First-principles data

Task: estimate the PET-OMat-S (machine-learned potential) result for Co2Ge3Ni4Pt2Si in I4mm, no. 107.
Answer: Hill-averaged shear modulus GH 51.41 GPa, E_Hill 140.9 GPa, highest Γ-point phonon frequency of the simulation cell 379.0 cm-1, E_mix (ref. CoPtNi2Ge2 and CoPtNi2Si2, both P4mm) 3.557 meV per atom, polycrystalline Poisson's ratio ν (Hill average) 0.370 and longitudinal sound speed in the polycrystalline material 4.847 km s⁻¹

Task: estimate the r²SCAN result for the (11-20) facet of hafnium gallium nitride Hf2GaN in R3m, no. 160 (9.5 Å film).
Answer: E_surf 2.00 J/m2

Q: What does PET-OMat-S (machine-learned potential) give for the barium calcium cadmium arsenide BaCaCdAs2 in Cmc2_1, no. 36?
A: The lowest zone-centre optic mode frequency (negative when imaginary) is 56.08 cm-1.

Task: estimate the r2SCAN+SOC result for the (001) facet of LaZn2In intermetallic in Pmma, no. 51 (23.0 Å film).
Answer: work function Φ 3.49 eV

Task: estimate the v2-sregTM result for neutral V_Mg (next to 2 Ga and 10 Mg) in Mg14CrGa intermetallic in P-6m2, no. 187 (32-atom cell).
Answer: density of states within about 0.4 eV of the Fermi energy 0.415 states/eV per atom, spin polarization near the Fermi level -5.89 % and maximum local spin moment 3.820 μB

Task: estimate the MS-B86bl result for Si_C in titanium gold carbide Ti3AuC in Pm-3m, no. 221 (1 in 8).
Answer: density of states within about 0.4 eV of the Fermi energy 0.705 states/eV per atom

Task: estimate the HISS result for Co_Ni (6-fold site) in LaNiIn intermetallic in P31m, no. 157 (1 in 9).
Answer: density of states within about 0.4 eV of the Fermi energy 0.560 states/eV per atom

Q: What does optB88-vdW give for a 2D slab of tungsten molybdenum rhenium sulfide WMo2ReS8 in Cm, no. 8 (2 layers)?
A: The calculated band-gap energy is 0.00 eV.

Task: estimate the PET-OMat-S (machine-learned potential) result for the (110) surface of WNi2 in Immm (4.2 Å film).
Answer: E_surf 2.35 J/m2

Task: estimate the r2SCAN+SOC result for the zirconium titanium antimonide ZrTiSb2 in P2_1, no. 4.
Answer: density of states within about 0.2 eV of the Fermi energy 0.471 states/eV per atom

Task: estimate the r2SCAN+rVV10 result for Pt2Se3Te in P2/m, no. 10.
Answer: mean atomic volume 22.1 Å³ per atom

Q: What does TM give for a (110)-oriented C2Hf8N3 surface in C2/m, no. 12 (11.0 Å film) (remark: doubtful: it includes the strain energy of another functional's geometry)?
A: The E_surf is 2.61 J/m2.

Task: estimate the SevenNet-l3i5 (machine-learned potential) result for the (001) facet of scandium niobium oxide ScNb2O6 in P2_1/c, no. 14 (8.5 Å film).
Answer: E_surf 0.77 J/m2

Q: What does WC give for neutral Cr_i in copper chromium disulfide in R3m, no. 160 (28-atom cell) (remark: doubtful: the moment doesn't fit the electron count, so bands are partly filled on this k-mesh)?
A: The calculated maximum gap around the Fermi energy is 0.209 eV and the calculated E_gap (HOMO-LUMO) is 0.000 eV.
When CuCrS2 (R3m) is measured, the band gap is 0.83 eV (nanostructure, UV-vis-NIR absorption).

Task: estimate the rev-vdW-DF2 result for TaNbMo6 in P4/mmm.
Answer: density of states within about 0.4 eV of the Fermi energy 0.535 states/eV per atom

Task: estimate the HSE result for neutral Al_i in AgAl7 intermetallic in P4/mmm, no. 123 (32-atom cell).
Answer: density of states within about 0.4 eV of the Fermi energy 0.309 states/eV per atom